DFT results

compound	space group	case	method	remark	result	expt.
TlNbOBr4	C2	-	rev-vdW-DF2	-	calculated minimum vertical band gap 1.329 eV	-
C7H12Cl6N6O6	C2	at 1 GPa	r2SCAN0	-	calculated energy band gap 6.37 eV	-
Co₂Ni₇	P-31m	-	DFT (PBEsol)	-	heat of formation 0.00 eV atom⁻¹	-
C3H12AlN	R3m	at 3 GPa	rVV10	-	atomic volume 7.9 Å3/atom	-
RhPd₃	Cmmm	-	MS0	-	calculated energy band gap 0.00 eV	-
C16H24I4CuN2	C2	-	HSE06+D3	-	calculated energy band gap 1.52 eV	-
CuPdCo₂O₄	P2/m	-	r2SCAN meta-GGA	doubtful	real part of the complex refractive index at 589 nm 2.963	-
Ba₃Mn₂S₆	I4/mmm	alternating spin-up and spin-down (110) planes	r2SCAN meta-GGA	-	calculated energy band gap 0.00 eV	-
HfV₃Ga₂C₂	P3m1	-	PET-OMAD-S (machine-learned potential)	-	C44 128.5 GPa; Poisson's ratio (Hill) 0.223; longitudinal acoustic velocity (polycrystalline average) 6.083 km/s; polycrystalline transverse sound velocity 3.632 km/s; Debye temperature from elastic wave velocities 514.4 K	-
RhSnTe	P2₁/c	-	r2SCANh	-	calculated minimum vertical band gap 0.837 eV	-
SrCu₂GeSb₂	P-3m1	(0001) plane strained biaxially by +2%, remaining dimensions unchanged	r2SCAN meta-GGA	-	mean nearest-neighbor separation 2.871 Å; distance from strontium to the closest atom in its first coordination shell 3.391 Å; longest center-to-vertex distance in the Sr coordination polyhedron 3.837 Å	-
MnCoSi	I4mm	-	PBEsol+DMFT	-	maximum long-time d-shell magnetic moment in the paramagnetic phase 1.820 μB; instantaneous d-shell moment (maximum over sites) 2.535 μB	-
MgGaF₅	C2/c	(100) plane strained biaxially by -2.4%	DFT (PBEsol)	-	directional harmonic mean hole mass ⟨1/m_h*⟩⁻¹ 3.591 mₑ; total energy per atom referenced to zero strain 9.946 meV/atom; ⟨σ_∥⟩ (tension positive) -5.719 GPa	-
AlB2-type CrB₂	-	(0001) plane strained biaxially by +3%, remaining dimensions unchanged	DFT-LDA	-	calculated energy band gap 0.00 eV	unstrained CrB2 (P6/mmm): band gap 0 eV (a metal, no gap)
Ti₅Pt₄Al	P4/mmm	-	MACE-MPA-0 (machine-learned potential)	doubtful: the cell is unstable against strain in DFT	C11 168.4 GPa; C12 183.1 GPa; C13 120.0 GPa; C33 260.3 GPa; C44 54.74 GPa	-
Nb₄TaC₅	I4/m	using the Hf₄TaC₅ cell parameters	AM05	-	mean density of states in a window of roughly ±0.2 eV centred on E_F 0.402 states/eV per atom	-